Simulation summary

| compound | symmetry | system | observed | theory | DOS within ~0.2 eV of EF [states/eV per atom] | spin polarization P close to the Fermi level [%] | maximum spin magnetic moment on a single atom [μ_B] |
|---|---|---|---|---|---|---|---|
| orthorhombic B1 Fe1 Ni1 | Ima2 | - | - | GGA-PBEsol | 0.792 | -33.92 | 1.814 |
| 2H-BaCoO3 | P63/mmc | -1% biaxial strain in the (0001) plane | unstrained BaCoO3 (hexagonal, chains of face-sharing CoO6 octahedra, P63/mmc): ordered moment = 0.53 μB (for Co, neutron powder diffraction) | PBE+rVV10L | 0.482 | -94.18 | 0.771 |